Computed values

In the lab, unstrained Mn2CoGa (F-43m) shows a band gap of 0 eV (metallic, no gap).
Q: What does rSCAN give for Mn<sub>2</sub>CoGa (space group F-43m, #216) (ε<sub>biax</sub> = +3.6% in the (001) plane, all other strains zero)?
A: The calculated bandgap is 0.00 eV.

Task: estimate the PBEsol result for InGa<sub>2</sub>AlSb<sub>4</sub> (space group Amm2, #38) (-2% biaxial strain parallel to (100)).
Answer: lowest Γ-point phonon frequency excluding acoustic modes (imaginary reported as negative) 29.33 cm^-1

Task: estimate the HISS result for Nb<sub>4</sub>VN<sub>5</sub> (space group Amm2, #38).
Answer: density of states N(E) averaged over approximately E<sub>F</sub> ± 0.2 eV 0.029 states/eV per atom

Task: estimate the PET-OMat-S (machine-learned potential) result for AuZn<sub>2</sub>AlTe<sub>4</sub> (space group I-42m, #121).
Answer: polycrystalline shear modulus in the Voigt-Reuss-Hill approximation 19.32 GPa, VRH-averaged elastic modulus E 50.63 GPa, elastic tensor component C<sub>11</sub> 61.27 GPa, elastic tensor component C<sub>12</sub> 36.56 GPa, elastic tensor component C<sub>13</sub> 36.49 GPa and elastic tensor component C<sub>33</sub> 58.98 GPa

Task: estimate the MACE-MPA-0 (machine-learned potential) result for AgBi<sub>3</sub>S<sub>6</sub> (space group P-1, #2).
Answer: average volume per atom 25.3 Å³ per atom

Q: What does PET-OMat-S (machine-learned potential) give for BaAgGaSn2 (space group I4mm) (remark: without LO-TO splitting)?
A: The highest optical phonon frequency at Γ is 180 cm^-1.

Q: What does HSE06 give for Cd2HgZn3S6 (space group P3m1) (+1% biaxial strain in the (10-10) plane)?
A: The calculated lowest direct band-gap energy E<sub>dir</sub> is 1.794 eV.

Q: What does r2SCAN give for Ti<sub>2</sub>NiAg (space group Fm-3m, #225)?
A: The average volume per atom is 15.3 Å³ per atom.

Task: estimate the HSE06 result for aluminum niobate (space group Cmmm, #65) (uniaxial [100] strain of +3%).
Answer: calculated lowest direct band-gap energy E<sub>dir</sub> 2.928 eV, energy difference ΔE with respect to the unstrained lattice 16.06 meV per atom and uniaxial stress σ (positive in tension) 16.96 GPa

Q: What does Stillinger-Weber (force field) give for CdHg<sub>3</sub>S<sub>4</sub> (space group R3m, #160) (at a pressure of 0.5 GPa)?
A: The lowest Γ-point phonon frequency excluding acoustic modes (imaginary reported as negative) is 40.91 cm^-1.

Task: estimate the HSE06 result for CdSiF<sub>6</sub> (space group R-3, #148) (remark: without LO-TO splitting).
Answer: highest optical phonon frequency at Γ 708 cm^-1

Q: What does MS-B86bl give for AgAlSiSe4 (space group I-4) (+2% uniaxial strain along [001])?
A: The calculated bandgap is 2.15 eV.

Q: What does PBEsol give for RbTlS (space group R3m)?
A: The average volume per atom is 32.9 Å³ per atom.

Q: What does PBEsol give for HfSnTe4 (space group I-4) (remark: doubtful: the gap is so narrow that the bands may be crossed or inverted)?
A: The calculated lowest direct band-gap energy E<sub>dir</sub> is 0.524 eV.

Task: estimate the HSE12 result for Sr<sub>2</sub>LuWO<sub>6</sub> (space group C2/m, #12) (+2.25% shear, axes [100] and [010]).
Answer: calculated bandgap 0.00 eV

Q: What does r²SCAN+SOC give for Sc<sub>2</sub>ZnIn (space group P4/mmm, #123) (+2.25% shear, axes [100] and [001])?
A: The density of states N(E) averaged over approximately E<sub>F</sub> ± 0.2 eV is 0.673 states/eV per atom, the ⟨v<sub>F</sub>⟩ is 3.140 10⁵ m/s, the energy difference ΔE with respect to the unstrained lattice is 2.388 meV per atom and the shear stress τ is 1.666 GPa.

Q: What does EAM (force field) give for Ti<sub>8</sub>Mo<sub>2</sub>CoNi (space group I4/mmm, #139)?
A: The elastic tensor component C<sub>44</sub> is 86.20 GPa, the VRH Poisson's ratio is 0.339, the polycrystalline longitudinal elastic wave velocity v<sub>l</sub> is 5.768 km s⁻¹, the polycrystalline transverse sound velocity is 2.849 km s⁻¹ and the Debye temperature from elastic constants is 376.9 K.

Q: What does SevenNet-l3i5 (machine-learned potential) give for Mg<sub>2</sub>RuGa<sub>3</sub> (space group R-3m, #166) (-3% biaxial strain parallel to (0001))?
A: The lowest Γ-point phonon frequency excluding acoustic modes (imaginary reported as negative) is 40.58 cm^-1.

Task: estimate the vdW-DF3-opt2 result for SrZn<sub>2</sub>In (space group F-43m, #216) (lattice fixed to that of SrMg<sub>2</sub>In).
Answer: density of states N(E) averaged over approximately E<sub>F</sub> ± 0.2 eV 0.547 states/eV per atom

Task: estimate the PBEsol result for Mg2HgZnTe4 (space group I-42m) (remark: doubtful).
Answer: mean electronic dielectric constant ε<sub>∞</sub> 8.185 and zero-frequency electronic refractive index (directional average) 2.861

Task: estimate the r²SCAN+D3(BJ) result for monochlorosilane (space group Cmc2<sub>1</sub>, #36) (at a pressure of 4 GPa) (remark: without LO-TO splitting).
Answer: highest optical phonon frequency at Γ 2378 cm^-1

Q: What does PBEsol give for Cd3Pt4In (space group I4/mmm)?
A: The lowest Γ-point phonon frequency excluding acoustic modes (imaginary reported as negative) is 69.46 cm^-1.

Task: estimate the LDA result for FrRuF<sub>6</sub> (space group R-3, #148).
Answer: magnetic moment 0.38 μB per atom

Experiment gives unstrained MgCu2SiS4 (Pmn21) a volume of 18.83 Å³/atom (293 K, diffraction).
Task: estimate the r2SCAN result for MgCu<sub>2</sub>SiS<sub>4</sub> (space group Pmn2<sub>1</sub>, #31) (-2.4% biaxial strain parallel to (010)).
Answer: average volume per atom 18.2 Å³ per atom